ScF3 (P6/mmm): calculated and measured properties

Volume
- calculated, PBE0: 17.9 Å³/atom
- calculated, r2SCAN: 17.85 Å³/atom
- calculated, r²SCAN+rVV10: 17.73 Å³/atom
- measured: 17.69 Å³/atom (305 K, diffraction)